Computed values

We ran HSE on triclinic BaBiBS₄ (P1̄) and found that its calculated minimum vertical gap between the valence and conduction bands is 2.89 eV and its calculated fundamental gap including spin–orbit effects is 2.44 eV. As measured, BaBiBS4 (C2/m) has a band gap of 2.34 eV (experimental value quoted from Geng et al.).

We ran HSE on hexagonal thallium(I) phosphate (Tl₃PO₄) (P6₃) and found that its calculated minimum vertical gap between the valence and conduction bands is 3.57 eV.

When monoclinic SiPN₃ (P2₁) is calculated with HSE, the calculated minimum vertical gap between the valence and conduction bands is 5.88 eV.

When orthorhombic AgSbSiO₅ (Pnna) is calculated with r2SCAN0, the calculated minimum vertical gap between the valence and conduction bands is 4.84 eV, the density ρ is 5.28 g cm⁻³ and the formation energy ΔEcp relative to the most competing phases is 22 meV atom⁻¹.

We ran HSE on half-Heusler ScPtSb (F4̄3m) and found that its calculated minimum vertical gap between the valence and conduction bands is 1.40 eV.

We ran HSE on orthorhombic SrZnF₄ (Cmc2₁) and found that its calculated minimum vertical gap between the valence and conduction bands is 7.19 eV.

When rhombohedral Li₇NbO₆ (R3) is calculated with HSE, the calculated minimum vertical gap between the valence and conduction bands is 5.70 eV, the density ρ is 3.10 g cm⁻³ and the formation energy ΔEcp relative to the most competing phases is 37 meV atom⁻¹.

When monoclinic LuWO₄ (P2/c) is calculated with r2SCANh, the calculated minimum vertical gap between the valence and conduction bands is 1.43 eV, the density ρ is 10.01 g cm⁻³ and the formation energy ΔEcp relative to the most competing phases is 55 meV atom⁻¹.

We ran HSE on orthorhombic In₅P₃S₃ (Pmm2) and found that its calculated minimum vertical gap between the valence and conduction bands is 1.70 eV.

When monoclinic YBiO₄ (P2₁/c) is calculated with r2SCANh, the calculated minimum vertical gap between the valence and conduction bands is 2.31 eV, the calculated fundamental gap including spin–orbit effects is 2.28 eV, the density ρ is 7.54 g cm⁻³ and the formation energy ΔEcp relative to the most competing phases is -2 meV atom⁻¹.

We ran HSE on tetragonal CuGaGeS₄ (I4̄) and found that its calculated minimum vertical gap between the valence and conduction bands is 2.75 eV and its calculated fundamental gap including spin–orbit effects is 2.74 eV.

We ran HSE on monoclinic Ga₅As₃Te₃ (Cm) and found that its calculated minimum vertical gap between the valence and conduction bands is 0.18 eV.

When triclinic monocalcium phosphate (CaH₄P₂O₈) (P1̄) is calculated with HSE, the calculated minimum vertical gap between the valence and conduction bands is 7.91 eV.

We ran HSE on ilmenite (iron(II) titanate) and found that its calculated minimum vertical gap between the valence and conduction bands is 2.03 eV.

We ran HSE06+D3 on rhombohedral ZnAlAsSe (R3m) and found that its calculated minimum vertical gap between the valence and conduction bands is 2.56 eV, its calculated fundamental gap including spin–orbit effects is 2.45 eV, its density ρ is 4.62 g cm⁻³ and its formation energy ΔEcp relative to the most competing phases is 4 meV atom⁻¹.

We ran HSE on tetragonal RbInTe₂ (I4/mcm) and found that its calculated minimum vertical gap between the valence and conduction bands is 2.16 eV.